Cs2AgAs [No. 63] / PET-OMAD-S (machine-learned potential) / isotropic shear modulus μ (Hill approximation): 10.07 GPa / E_Hill: 25.67 GPa / Hill-averaged Poisson ratio: 0.275 / longitudinal sound velocity vl (polycrystalline): 2.466 km/s / polycrystalline transverse sound velocity: 1.375 km/s / θD from elastic constants: 139.4 K
CdHg2Zn3S6 [No. 156] / Stillinger-Weber (force field) / isotropic shear modulus μ (Hill approximation): 31.38 GPa / E_Hill: 83.65 GPa / single-crystal elastic constant C11: 133.2 GPa / single-crystal elastic constant C12: 60.91 GPa / single-crystal elastic constant C13: 58.12 GPa / single-crystal elastic constant C33: 129.7 GPa
RbGaGe [No. 194] / PBEsol / isotropic shear modulus μ (Hill approximation): 22.86 GPa / E_Hill: 55.18 GPa / single-crystal elastic constant C11: 96.97 GPa / single-crystal elastic constant C12: 24.82 GPa / single-crystal elastic constant C13: 4.87 GPa / single-crystal elastic constant C33: 45.73 GPa
AcAg2BSe3S [No. 1] / SevenNet-0 (machine-learned potential) / isotropic shear modulus μ (Hill approximation): 17.17 GPa / E_Hill: 46.12 GPa / highest Γ-point phonon frequency of the simulation cell: 591.0 1/cm / alloy formation enthalpy from the I222 parent compounds AcAg2BS4 and AcAg2BSe4: 0.816 meV/atom / Hill-averaged Poisson ratio: 0.343 / longitudinal sound velocity vl (polycrystalline): 3.294 km/s
zinc-blende gallium mononitride / r2SCAN / isotropic shear modulus μ (Hill approximation): 111.8 GPa / E_Hill: 281.5 GPa / ΔE relative to the WZ phase: 6.63 meV/atom / Hill-averaged Poisson ratio: 0.259 / empirically estimated Vickers hardness: 16.88 GPa [expt.: Knoop hardness = 1830 kgf/mm² (zincblende); GaN (F-43m): Young's modulus = 293 GPa (film, Berkovich nanoindentation); GaN (P63mc): shear modulus = 118 GPa, Poisson's ratio = 0.183 (298 K)]
Pt4Al3Sn5 [No. 215] / PBEsol / isotropic shear modulus μ (Hill approximation): 37.91 GPa / E_Hill: 103.0 GPa / highest Γ-point phonon frequency of the simulation cell: 246.1 1/cm / Hill-averaged Poisson ratio: 0.358 / longitudinal sound velocity vl (polycrystalline): 4.146 km/s / polycrystalline transverse sound velocity: 1.949 km/s
Nb2TaMo2 [No. 139] / PET-OMat-S (machine-learned potential) / isotropic shear modulus μ (Hill approximation): 49.37 GPa / E_Hill: 137.1 GPa / single-crystal elastic constant C11: 310.2 GPa / single-crystal elastic constant C12: 156.8 GPa / single-crystal elastic constant C13: 154.6 GPa / single-crystal elastic constant C33: 288.6 GPa
CaMgIn2 [Fm-3m] / optPBE-vdW / isotropic shear modulus μ (Hill approximation): 17.73 GPa / E_Hill: 45.73 GPa / single-crystal elastic constant C11: 57.28 GPa / single-crystal elastic constant C12: 25.68 GPa / single-crystal elastic constant C44: 19.15 GPa / Hill-averaged Poisson ratio: 0.289
Ta2PtGa3 [No. 166] / PET-OMat-S (machine-learned potential) / isotropic shear modulus μ (Hill approximation): 79.99 GPa / E_Hill: 208.2 GPa / single-crystal elastic constant C11: 267.6 GPa / single-crystal elastic constant C12: 109.7 GPa / single-crystal elastic constant C13: 125.1 GPa / single-crystal elastic constant C33: 325.0 GPa
Cd3HgS3Se [No. 38] / MACE-MPA-0 (machine-learned potential) / isotropic shear modulus μ (Hill approximation): 14.32 GPa / E_Hill: 39.00 GPa / Hill-averaged Poisson ratio: 0.362 / longitudinal sound velocity vl (polycrystalline): 3.504 km/s / polycrystalline transverse sound velocity: 1.630 km/s / θD from elastic constants: 181.1 K
Sr2TeCl2 [No. 164] / LDA / isotropic shear modulus μ (Hill approximation): 19.10 GPa / E_Hill: 50.29 GPa / single-crystal elastic constant C11: 65.25 GPa / single-crystal elastic constant C12: 34.40 GPa / single-crystal elastic constant C13: 37.00 GPa
SrS3 [P-421m] / PET-OMAD-S (machine-learned potential) / isotropic shear modulus μ (Hill approximation): 27.30 GPa / E_Hill: 68.23 GPa / single-crystal elastic constant C11: 75.09 GPa / single-crystal elastic constant C12: 46.40 GPa / single-crystal elastic constant C13: 21.99 GPa / single-crystal elastic constant C33: 79.66 GPa